Calculated properties

Task: estimate the PBEsol result for HfTaGe₂ in P4/mmm, No. 123.
Answer: energy of formation -0.29 eV per atom

Task: estimate the PBEsol result for GaInAsSb in P3m1.
Answer: density 5.572 g/cm³, mean distance to the nearest neighbour 2.554 Å, lattice constant a 4.301 Å, lattice constant c 7.092 Å and mean distance from the In site to its 4 nearest neighbours 2.686 Å

Q: What does PBE give for Ga₅P₂As₂Sb in I4̄m2, No. 119?
A: The energy of formation is -0.30 eV per atom.

Task: estimate the PBEsol result for AgCuAl4 in P4/mmm (at 2.5 GPa).
Answer: density of states within about 0.2 eV of the Fermi level 0.277 states/eV per atom

Task: estimate the r²SCAN result for monoclinic Ag₃VO₄ (biaxially strained by -0.75% in the (001) plane).
Answer: volume 14.3 Å³ per atom
Measurements on unstrained Ag3VO4 (C2/c) find a volume of 14.55 Å³/atom (153 K, diffraction).

Task: estimate the PBEsol result for Ni₃AgIn₆ in P3m1, No. 156 ((112̄0) biaxial strain, ε∥ = -3.6%, ε⊥ = 0) (remark: doubtful).
Answer: energy relative to the unstrained cell 40.68 meV/atom

Task: estimate the PBEsol0 result for GeCr₂SiTe₆ in R3, No. 146 (under +2.25% shear between [11̄00] and [112̄0]).
Answer: net moment 0.60 μB per atom

Task: estimate the PBEsol result for Hf₂Rh in I4/mcm, No. 140 (biaxially strained by -1% in the (100) plane).
Answer: density of states within about 0.2 eV of the Fermi level 1.403 states/eV per atom, energy relative to the unstrained cell 0.454 meV/atom and mean in-plane stress, positive in tension -0.339 GPa

Q: What does PET-OMat-S (machine-learned potential) give for SrMg2Bi2 in P-3m1?
A: The energy of formation is -0.56 eV per atom.

Task: estimate the WC result for Sr₂ZrPbO₆ in Amm2, No. 38 (P = 2 GPa).
Answer: calculated band gap 0.98 eV

Task: estimate the PBEsol+U result for LiCrAsBr in P3m1, No. 156 (remark: without LO-TO splitting).
Answer: top optical phonon 313 cm⁻¹

Q: What does r²SCAN give for CoNi₃Ge₂Si₂ in Pmm2, No. 25?
A: The lattice constant c is 18.94 Å, the density is 7.537 g/cm³, the mean distance to the nearest neighbour is 2.333 Å, the shortest distance from Ni to its first shell of neighbours is 2.260 Å and the longest distance from Ni to its first shell of neighbours is 2.712 Å.